- C [R-3m], under uniaxial strain of +0.5% in the [0001] direction: DFT-LDA cell volume per atom 8.9 Å³/atom [experiment: unstrained C (Fd-3m): volume 5.67 Å³/atom (293 K, diffraction)]
- NaBBr4 [Cmcm]: GGA-PBEsol (remark: without LO-TO splitting) highest Γ-point phonon frequency 596 1/cm
- Sb4MnSe8 [R-3m], +2.4% biaxial strain in the (0001) plane, other dimensions held: r²SCAN electronic density of states near the Fermi level (within about 0.4 eV) 0.425 states/eV per atom, spin polarisation in the vicinity of the Fermi level 12.28 %, maximum local spin moment 4.305 μ_B, E_strained − E_unstrained 9.501 meV/atom, half-trace of the in-plane stress tensor (compression negative) 2.310 GPa
- Ga2CuFe [P4/mmm], under uniaxial strain of -2.4% in the [001] direction: PBEsol+SOC net magnetization 0.35 μB/atom